crystal	space group	case	functional	result	measured
molybdenum ruthenium telluride Mo2RuTe4	P-1, no. 2	-	HSE06	lattice parameter along the a axis 7.055 Å; b 7.063 Å; cell parameter along the c axis 7.200 Å; mass density 7.493 g/cm3; ⟨d_NN⟩ 2.645 Å	-
molybdenum arsenide MoAs2	C2/m, no. 12	(010)-plane biaxial strain: +2%	r2SCAN	lattice parameter along the a axis 9.253 Å; b 3.286 Å; cell parameter along the c axis 7.899 Å; mass density 7.796 g/cm3; ⟨d_NN⟩ 2.571 Å; minimum first-shell distance around Mo 2.596 Å	MoAs2 (monoclinic, C2/m): a = 9.064, c = 7.718 Å (single crystal, X-ray diffraction, on the paper's own axes)
intermetallic LaCuGa3	I4mm, no. 107	-1% strain applied along the [110] axis	r2SCAN	lattice parameter along the a axis 4.263 Å; cell parameter along the c axis 10.44 Å; mass density 7.205 g/cm3; ⟨d_NN⟩ 2.580 Å; minimum first-shell distance around Ga 2.415 Å; maximum distance from Ga to its first-shell neighbors 2.662 Å	unstrained LaCuGa3 (I4mm): a = 4.284, c = 10.448 Å (293 K, diffraction)
lanthanum iron oxide La3FeO6	Cmc21, no. 36	FM state	PBEsol	lattice parameter along the a axis 9.314 Å; b 11.72 Å; cell parameter along the c axis 5.648 Å; mass density 6.124 g/cm3; ⟨d_NN⟩ 2.114 Å	-
Al2Ga2P3Sb	R3m, no. 160	-	r2SCAN	lattice parameter along the a axis 3.983 Å; cell parameter along the c axis 39.17 Å; mass density 3.777 g/cm3; ⟨d_NN⟩ 2.395 Å	-
C6H12O6Re2S2	P-1, no. 2	-	r2SCAN+rVV10	lattice parameter along the a axis 5.956 Å; cell parameter along the c axis 7.737 Å; mass density 3.354 g/cm3; ⟨d_NN⟩ 1.298 Å; minimum first-shell distance around C 1.086 Å; maximum distance from C to its first-shell neighbors 1.098 Å	a = 6.044, b = 7.345, c = 7.84 Å (single crystal, 173 K, single-crystal X-ray diffraction, on the paper's own axes)
Pt3Ti2S4Se6	P3m1, no. 156	-	r2SCAN+D3(BJ)	lattice parameter along the a axis 3.603 Å; cell parameter along the c axis 27.68 Å; mass density 6.846 g/cm3; ⟨d_NN⟩ 2.472 Å; minimum first-shell distance around Se 2.481 Å; maximum distance from Se to its first-shell neighbors 2.588 Å	-
Ga2Al2B3As7	R3m	+3% biaxial strain in the (0001) plane	HSE06	lattice parameter along the a axis 3.845 Å; cell parameter along the c axis 64.46 Å; mass density 4.528 g/cm3; ⟨d_NN⟩ 2.248 Å; minimum first-shell distance around As 2.060 Å; maximum distance from As to its first-shell neighbors 2.464 Å	-
zinc aluminum gallium oxide Zn4AlGaO7	P63/mmc, no. 194	(0001)-plane biaxial strain: -3%	r2SCAN	lattice parameter along the a axis 3.070 Å; cell parameter along the c axis 33.72 Å; mass density 5.674 g/cm3; ⟨d_NN⟩ 1.919 Å; minimum first-shell distance around Zn 1.931 Å; maximum distance from Zn to its first-shell neighbors 1.976 Å	-
Sc3In5	Cmmm	-	r2SCAN	lattice parameter along the a axis 8.895 Å; b 8.981 Å; cell parameter along the c axis 4.509 Å; mass density 6.535 g/cm3; ⟨d_NN⟩ 3.084 Å	-
zirconium titanium silicide Zr3Ti2Si3	Cmcm, no. 63	(100)-plane biaxial strain: -0.5%	r2SCAN	lattice parameter along the a axis 3.816 Å; b 11.24 Å; cell parameter along the c axis 13.32 Å; mass density 5.276 g/cm3; ⟨d_NN⟩ 2.598 Å; minimum first-shell distance around Zr 2.792 Å	-
In2GaSe2S	P3m1	-	HSE06+D3	lattice parameter along the a axis 3.882 Å; cell parameter along the c axis 25.09 Å; mass density 4.963 g/cm3; ⟨d_NN⟩ 2.540 Å; minimum first-shell distance around S 2.515 Å; maximum distance from S to its first-shell neighbors 2.518 Å	-
chromium vanadium sulfide CrV2S4	P-1, no. 2	-	PBEsol	lattice parameter along the a axis 3.167 Å; b 5.763 Å; cell parameter along the c axis 6.289 Å; mass density 4.664 g/cm3; ⟨d_NN⟩ 2.307 Å	-
lanthanum chromium rhenium oxide La3CrReO9	P-1, no. 2	-	PBE+U	lattice parameter along the a axis 5.658 Å; b 6.989 Å; cell parameter along the c axis 11.23 Å	-
Sn2Pb2GeSTe4	Imm2	+1% biaxial strain in the (001) plane	r2SCAN	lattice parameter along the a axis 4.475 Å; b 22.30 Å; cell parameter along the c axis 6.471 Å; mass density 6.515 g/cm3; ⟨d_NN⟩ 2.905 Å; minimum first-shell distance around Te 2.994 Å	-
Cs2FeF6	P-3m1	spins alternating (0001) planes	PBEsol	lattice parameter along the a axis 6.072 Å; cell parameter along the c axis 5.019 Å; mass density 4.514 g/cm3; ⟨d_NN⟩ 2.117 Å	-
Sn3Pb4Se2Te5	R3m, no. 160	(0001)-plane biaxial strain: -0.75%	r2SCAN	lattice parameter along the a axis 4.463 Å; cell parameter along the c axis 78.19 Å; mass density 7.316 g/cm3; ⟨d_NN⟩ 3.104 Å; minimum first-shell distance around Sn 2.971 Å; maximum distance from Sn to its first-shell neighbors 3.264 Å	-
intermetallic YFeIn5	P4/mmm, no. 123	-	PBEsol	lattice parameter along the a axis 4.529 Å; cell parameter along the c axis 7.452 Å; mass density 7.808 g/cm3; ⟨d_NN⟩ 2.835 Å	-
Bi2InO4F	C2/m	+0.8% biaxial strain in the (001) plane	r2SCAN	lattice parameter along the a axis 10.72 Å; b 3.454 Å; cell parameter along the c axis 6.790 Å; mass density 8.988 g/cm3; ⟨d_NN⟩ 2.276 Å; minimum first-shell distance around O 2.199 Å	-
intermetallic Au8In2Bi	P-1, no. 2	-	r2SCAN	lattice parameter along the a axis 5.224 Å; b 5.721 Å; cell parameter along the c axis 8.024 Å; mass density 15.03 g/cm3; ⟨d_NN⟩ 2.849 Å; minimum first-shell distance around Au 2.764 Å	-
Na3Mn2BiO6	C2/m	at 15 GPa	HSE06	lattice parameter along the a axis 5.545 Å; b 9.099 Å; cell parameter along the c axis 5.542 Å; mass density 6.176 g/cm3; ⟨d_NN⟩ 2.018 Å; minimum first-shell distance around Na 2.159 Å	-
Sb2Se3S	Cm	-	HSE06+D3	lattice parameter along the a axis 16.05 Å; b 4.009 Å; cell parameter along the c axis 12.22 Å; mass density 5.284 g/cm3; ⟨d_NN⟩ 2.456 Å; conventional-cell β 125.0 deg	-
ferroelectric LiTaO3	R3c	+2% uniaxial strain along [1-100]	HSE06	lattice parameter along the a axis 5.214 Å; cell parameter along the c axis 13.72 Å; mass density 7.360 g/cm3; ⟨d_NN⟩ 1.940 Å; minimum first-shell distance around Ta 1.906 Å; maximum distance from Ta to its first-shell neighbors 2.091 Å	unstrained LiTaO3 (R3c): density = 7.454 g/cm³; unstrained LiTaO3 (rhombohedral perovskite, R3c): a = 5.153, c = 13.78 Å
lead cadmium sulfide PbCd3S4	Pm, no. 6	(001)-plane biaxial strain: +1.5%	HSE06	lattice parameter along the a axis 7.191 Å; b 4.266 Å; cell parameter along the c axis 7.288 Å; mass density 5.009 g/cm3; ⟨d_NN⟩ 2.585 Å; minimum first-shell distance around S 2.555 Å	-